Computed values

compound	symmetry	system	functional	remark	result	expt.
GaAl2BAs4	P-42m	under biaxial strain of -1.2% in the (001) plane	LDA	-	reciprocal of the direction-averaged inverse hole effective mass 0.239 m_e	-
hexagonal tantalum disilicide	-	-	WC	-	enthalpy of formation -0.54 eV per atom	formation enthalpy = -28 kcal/mol (approximate value)
CSnO4	C2	-	LDA	-	m_e* 0.43 m_e	-
Ta5Nb	P2/m	+1.5% biaxial strain in the (001) plane	r²SCAN	-	first-shell Nb bond distance (max.) 2.908 Å; out-of-plane strain normal to (001) -1.627 %	-
wurtzite gallium mononitride	P6_3mc	under biaxial strain of +3% in the (11-20) plane	PET-MAD-S 1.6 (machine-learned potential)	-	energy relative to the unstrained structure 24.37 meV/atom; average in-plane stress (σ_xx + σ_yy)/2 (tensile > 0) 11.11 GPa	-
lead(II) metasilicate	Pm-3m	-	GGA-PBE	-	lattice parameter a 3.747 Å; mass per unit volume 8.941 g cm⁻³; mean NN distance 2.029 Å; shortest bond length from Pb to its first coordination sphere 2.650 Å; first-shell Pb bond distance (max.) 2.650 Å	PbSiO3 (phase not stated): density = 6.49 g/cm³ (298 K)
Ni-Fe compound Ni3Fe	I4/mmm	[110] axis strained uniaxially by +0.75%	MACE-MPA-0 (machine-learned potential)	-	volume per atom 11.2 Å3/atom	unstrained Ni3Fe (Pm-3m): volume = 11.14 Å³/atom (diffraction)
Sn2WZrSe4S4	C2/m	under biaxial strain of -0.75% in the (100) plane	MS2	doubtful: the average over energy may be far from the value at the Fermi level itself, and can even change the other way	electronic DOS in a window of about ±0.4 eV centered on the Fermi energy 0.427 states/eV per atom	-
ThNi2H2 (thorium nickel hydride)	P6/mmm	-	r²SCAN	-	volume per atom 11.3 Å3/atom	volume = 10.25 Å³/atom (diffraction)
SnMoSe4	P2/m	-	LDA	-	B_0 50 GPa	-
ZrSiC2	P3m1	ε_biax = +1.6% in the (0001) plane, all other strains zero	r2SCAN+D3(BJ)-ATM	-	m_e* 0.78 m_e	-
2H-SiGe	-	under biaxial strain of +1.6% in the (10-10) plane	GGA-PBEsol	without LO-TO splitting	top zone-centre optical mode 401 cm-1	Si0.5Ge0.5 (diamond-type random alloy, Fd-3m): highest zone-centre phonon = 490 cm⁻¹ (film, 300 K, Raman scattering)
Os2N3F3	C2	-	GGA-PBEsol	-	electronic DOS in a window of about ±0.2 eV centered on the Fermi energy 0.295 states/eV per atom	-
Ga8P7As	R3	under biaxial strain of -1% in the (0001) plane	GGA-PBEsol	-	volume per atom 18.4 Å3/atom	-
AlInB2N4	P3m1	-	PET-OMat-S (machine-learned potential)	-	B_0 207 GPa	-
SnSi3CGe3	Pmm2	-	GGA-PBE	-	electronic DOS in a window of about ±0.2 eV centered on the Fermi energy 0.189 states/eV per atom	-
cadmium metaarsenate	P-31m	under biaxial strain of +0.75% in the (0001) plane	PET-MAD-S 1.6+D3(BJ) (machine-learned potential)	-	volume per atom 11.0 Å3/atom	unstrained CdAs2O6 (P-31m): volume = 10.91 Å³/atom (293 K, diffraction)
PbSe	-	sheet	GGA-PBE	-	ionization energy 4.54 eV	-
Pb3SnTi2O9	Cmmm	at 1.5 GPa	PET-OMat-S (machine-learned potential)	-	volume per atom 12.9 Å3/atom	-
Fe-Co-Ni compound Fe3Co2Ni	P2/m	under biaxial strain of +2% in the (100) plane	MACE-MPA-0 (machine-learned potential)	-	volume per atom 12.0 Å3/atom	-
Ga5AlN6 (gallium aluminum nitride)	R3	-	GGA-PBE	-	m_e* 0.19 m_e	-
Y2ScInN4 (yttrium scandium indium nitride)	R3m	under biaxial strain of -4.5% in the (0001) plane	GGA-PBEsol	-	lowest zone-center optical phonon frequency (negative if imaginary) 96.28 cm-1	-
YGe3 (yttrium germanide)	Cmcm	under biaxial strain of -1% in the (001) plane	GGA-PBEsol	-	electronic DOS in a window of about ±0.2 eV centered on the Fermi energy 0.316 states/eV per atom; energy relative to the unstrained structure 1.850 meV/atom; average in-plane stress (σ_xx + σ_yy)/2 (tensile > 0) -1.478 GPa	-
B4N3P	Cm	under biaxial strain of -1.5% in the (001) plane	GGA-PBE	-	volume per atom 7.2 Å3/atom	-
TiO2-II	Pbcn	+1.2% biaxial strain in the (010) plane	GFN1-xTB (tight binding)	-	energy relative to the unstrained structure 2.290 meV/atom; average in-plane stress (σ_xx + σ_yy)/2 (tensile > 0) 3.284 GPa	-
anatase-type zirconium(IV) oxide	-	under biaxial strain of +1.5% in the (001) plane	PET-OMat-S (machine-learned potential)	-	energy relative to the unstrained structure 5.274 meV/atom; average in-plane stress (σ_xx + σ_yy)/2 (tensile > 0) 3.833 GPa	-
WMoN2	Cc	-2% biaxial strain in the (001) plane	r²SCAN	doubtful	energy relative to the unstrained structure 15.38 meV/atom	-
alpha-quartz SiO2	P3221	+3% biaxial strain in the (0001) plane	HSE	-	computed E_gap 7.29 eV	unstrained SiO2 (quartz, P3121): band gap = 9.0 eV (approximate)
HfSnS4 (hafnium tin sulfide)	P-4m2	-	GGA-PBE	doubtful: it includes the strain energy of another functional's geometry	enthalpy of formation -0.75 eV per atom	-
Ge3S2Te3Se	-	two-dimensional structure	GGA-PBEsol	-	electronic DOS in a window of about ±0.2 eV centered on the Fermi energy 0.460 states/eV per atom	-
sodium chromium oxide	C2/m	ε_biax = +3% in the (001) plane, all other strains zero	mBJ	doubtful	m_e* 1.87 m_e	-
CuPt-ordered GaInSb2	-	under biaxial strain of -2.4% in the (0001) plane	GGA-PBEsol	-	lowest zone-center optical phonon frequency (negative if imaginary) 32.15 cm-1	-